First-principles data

| Crystal | Space group | System | expt. | Method | Remark | Highest zone-center phonon [cm-1] |
|---|---|---|---|---|---|---|
| α-BiB<sub>3</sub>O<sub>6</sub> | - | - | highest zone-centre phonon = 1484 cm⁻¹ (single crystal, 300 K, polarized infrared reflectivity) | DFT (PBE) | without LO-TO splitting | 1440 |
| MgCdTe2 | R3m | -0.75% biaxial strain in the (0001) plane | - | DFT (PBEsol) | without LO-TO splitting | 252 |
| orthorhombic tridymite (SiO<sub>2</sub>) | C222<sub>1</sub>, #20 | +2% equibiaxial strain in (001), other strain components zero | unstrained SiO2 (P42/mnm): highest zone-centre phonon = 966.2 cm⁻¹ (Raman) | non-SCC DFTB (tight binding) | without LO-TO splitting | 1243 |
| CdHgZn<sub>2</sub>S<sub>4</sub> | P3m1, #156 | under 6 GPa pressure | - | DFT (PBE) | without LO-TO splitting | 359 |